Simulation summary

Crystal  Space group  Case  Functional  Remark  Result  experiment
Ge2SbAsTe5  P3m1  +1.6% biaxial strain in the (0001) plane, other dimensions held  HSE06@PBE  -  theoretical minimum direct energy gap 0.612 eV  -
BiSbSeTe₂  Pm, monoclinic  +4.5% shear strain between [010] and [100]  PBE+D3(BJ)  -  mean distance to the closest neighbouring atom 2.951 Å; d_min(Te–first shell) 2.958 Å; distance from Te to its farthest first-shell neighbor 3.158 Å  -
MnFeNi₆  P4/mmm, tetragonal  +1.2% biaxial strain in the (110) plane  MEAM (force field)  -  atomic volume 11.4 Å3/atom  -
ordered Hf₀.₂₅Ti₀.₇₅O₂  P2/m, monoclinic  +1.2% biaxial strain in the (001) plane  PBE  -  atomic volume 11.3 Å3/atom  -
AlB₃N₄  P6̄m2, hexagonal  at 6 GPa  rev-vdW-DF2  -  volumetric change -14.89 %  -
ordered PbS₀.₉Se₀.₁  C2/m, monoclinic  +3% uniaxial strain along [001]  r²SCAN+rVV10  -  theoretical band gap 0.45 eV  -
selenium (Se)  P3₁21, trigonal  -  r²SCAN+D4  doubtful: it relaxed to a cell whose proportions differ from the given one's by over 8%  atomic volume 27.4 Å3/atom  volume = 27.10 Å³/atom (diffraction)
ordered CdSe₀.₅S₀.₅  Pmn2₁, orthorhombic  +1% biaxial strain in the (001) plane  HSE06@PBE  -  theoretical band gap 1.46 eV  -
Ge8SSe3Te4  Pm  +2.4% uniaxial strain along [010]  rev-vdW-DF2  -  lattice parameter along the a axis 8.587 Å; b 4.151 Å; c lattice constant 11.64 Å; density ρ 5.446 g/cm3; mean distance to the closest neighbouring atom 2.630 Å; d_min(S–first shell) 2.413 Å  -
CoNi₃Si₈  Pm3̄m, cubic  -  AM05  doubtful  DOS near E_F (about ±0.4 eV) 0.184 states/eV per atom  -
CeMo₂CSi₂  P4/mmm, tetragonal  -  PBEsol  -  theoretical band gap 0.00 eV  band gap = 0 eV (a metal, no gap)
CuAlCr4S8  F-43m  +1.5% biaxial strain in the (001) plane  PBEsol  doubtful: the gap is so narrow that the bands may be crossed or inverted  theoretical band gap 0.06 eV  -
ordered Na₀.₈Li₀.₂H  I4/mmm, tetragonal  -  PBE  without LO-TO splitting  ω_max(Γ) 1099 1/cm  -
Zr₂SiPb  Pmn2₁, orthorhombic  -3% uniaxial strain along [010]  PBEsol  -  atomic volume 20.5 Å3/atom  -
niobium disulfide (NbS₂)  -  two-dimensional structure  PBE  -  vacuum work function 6.10 eV  -
Y₉Sc₂InN₁₂  C2/m, monoclinic  +3% uniaxial strain along [001]  RPBE  doubtful  average electron effective mass 0.27 m_0  -